Computed values

Within rev-vdW-DF2, a (110)-oriented surface of Sn3Si (I-42d, #122) (5.6 Å thick) is found to have a workfunction of 4.3 eV.

Within PBE, a (10-10)-oriented surface of Ti3CN2 (P-3m1, #164) (10.5 Å thick) is found to have a γ_surf of 2.9 J m⁻².

Within PBE, a (001)-oriented surface of ReSTe (F-43m, #216) (15.0 Å thick) is found to have a workfunction of 4.7 eV.

Within HSE06, zinc germanium dinitride (R3m, #160) is found to have a computed maximum gap around the Fermi energy of 0.335 eV and a computed E_LUMO − E_HOMO of 0.335 eV. In experiments on ZnGeN2 (Pna21), the band gap is 3.2 eV (powder, diffuse reflectance at room temperature).

A (001)-oriented surface of Ru2Rh (C2/c, #15) (6.4 Å thick) was studied in PBE (remark: doubtful: it includes the strain energy of another functional's geometry), where its γ_surf equals 2.4 J m⁻².

vanadium(II) selenide (P63/mmc, #194) was studied in SevenNet-l3i5 (machine-learned potential), where its ΔH_f equals -0.5 eV per atom.

Within r²SCAN, a sheet of W2MoTe2SSe3 (remark: doubtful) is found to have an ionization potential of 5.1 eV.

Within PBE, a P_Sn center in SnGe5Si2 (P3m1, #156) (site fraction 1/4) is found to have a substitutional energy of 0.0 eV.